First-principles data

As measured, SnSe (Pnma) has a formation enthalpy of -83.27 kJ/mol (298 K, Knudsen effusion mass spectrometry).
Task: estimate the BEEF-vdW result for alpha-SnSe.
Answer: formation enthalpy -0.47 eV per atom

Measurements on Zr2Ni (I4/mcm) find a formation enthalpy of -112 kJ/mol, or -0.386 eV/atom (powder, calorimetry).
Task: estimate the HSEsol result for C16 Zr2Ni (space group I4/mcm).
Answer: formation enthalpy -0.29 eV per atom

Q: What does optB88-vdW give for half-Heusler ZrNiSn (space group F-43m)?
A: The formation enthalpy is -0.71 eV per atom.

Q: What does r2SCAN, corrected for spin-orbit coupling give for MgTa<sub>2</sub>O<sub>6</sub> (space group P4<sub>2</sub>/mnm)?
A: The formation enthalpy is -3.13 eV per atom.

Task: estimate the revPBE+D3 result for GdAg<sub>2</sub> (space group I4/mmm).
Answer: formation enthalpy -0.27 eV per atom

Measurements on HgF (I4/mmm) find a formation enthalpy of -1.26 eV/atom (298 K).
Task: estimate the BLYP result for HgF (space group I4/mmm).
Answer: formation enthalpy -1.11 eV per atom

When ErPt2 (Fd-3m) is measured, the formation enthalpy is -323.3 kJ/mol (powder, direct synthesis calorimetry).
Q: What does BEEF-vdW, with its ensemble's spread give for ErPt2 (space group Fd-3m)?
A: The formation enthalpy is -1.07 eV per atom.

Q: What does HSE06, corrected for spin-orbit coupling give for NaInTe<sub>2</sub> (space group I4/mcm)?
A: The formation enthalpy is -0.70 eV per atom.